DFT results

Formula; Space group; Theory; Result; observed
Sc3IrPd2Sn3; P-62m; r2SCAN; "wavelength of the dip in reflectivity 430 nm; reflectance at the dip 42 %"; -
Sc₃Zr₃NiTe₂; P6̄2m; r2SCAN; electronic DOS at the Fermi energy 0.80 per eV per atom; -
HfAu₂Zn; P6₃/mmc; r2SCAN; "reflectivity (450 nm) 48 %; reflectivity (550 nm) 44 %; reflectivity (633 nm) 41 %; reflectivity (650 nm) 40 %"; -
FeCo₄Zn; Cmmm; r2SCAN; "spontaneous magnetization 1.72 T; spin polarization at the Fermi level -60 %"; -
Au₇Zn₃; C2/m; r2SCAN; "second-order elastic constant C11 169 GPa; second-order elastic constant C12 139 GPa; second-order elastic constant C13 105 GPa; second-order elastic constant C22 158 GPa; second-order elastic constant C23 127 GPa; second-order elastic constant C33 182 GPa"; -
Heusler CuAuZn₂; Fm3̄m; r2SCAN; mean atomic volume 14.1 Å^3/atom; volume 14.26 Å³/atom (diffraction)
YNpBr₆; C2; HSE06; calculated band gap 3.34 eV; -
RbZn(SO₄)Cl; P2₁/c; r2SCAN; "mh* along b 17 m₀; valence-band hole effective mass at an angle of 23° to the reciprocal axis a* 20 m₀"; -
C₂H₅ClN₄; P2₁/c; r2SCAN+rVV10 shifted to the HSE06 gap; "real part of the refractive index at 589 nm with the electric field 41° off the a axis 1.58; refractive index for 589 nm light polarised parallel to the b-axis 1.64; index of refraction at 589 nm for light polarized 45° from the c-axis 1.78"; -
ScZr₃Ir₂; Pmc2₁; r2SCAN; bulk resistivity times mean free path along the axis where the product is largest 24.2 ×10⁻¹⁶ Ω m²; -
Na₃Ga₂RhO₆; C2/m; r2SCAN; calculated band gap 2.71 eV; -
ErHg₂; P6/mmm; r2SCAN; "small-sphere absorption in water over the 400–700 nm range 19 μm²/μm³; small-sphere absorption in water over the 700–1350 nm range 5.7 μm²/μm³"; -
Ca₃ZnGa₃; C2/m; r2SCAN; "lightness (L*) 80; CIELAB a* -2; CIELAB b* 9; chroma (C*ab) 9"; -
AgPO₃; Pnma; r2SCAN; "avg. Bader vol. (Ag) 21.4 Å3; avg. Bader vol. (P) 2.9 Å3; avg. Bader vol. (O) 15.0 Å3"; -
MnTaWO₆; P4₂nm; r2SCAN+U; "number of 3d electrons per manganese atom in filled states 5.1; occupied Mn 3d band centre relative to the VBM -2.57 eV; number of 5d electrons per tantalum atom in filled states 2.3; occupied Ta 5d band centre relative to the VBM -5.46 eV; number of 5d electrons per tungsten atom in filled states 3.2; occupied W 5d band centre relative to the VBM -4.76 eV"; -
Ti₆CuP₂; P6̄2m; r2SCAN; "number of 3d electrons per titanium atom in filled states 3.0; centroid of the occupied Ti 3d PDOS (EF = 0) -1.51 eV; number of 3d electrons per copper atom in filled states 9.5; centroid of the occupied Cu 3d PDOS (EF = 0) -4.13 eV; number of 3p electrons per phosphorus atom in filled states 3.9; centroid of the occupied P 3p PDOS (EF = 0) -4.13 eV"; -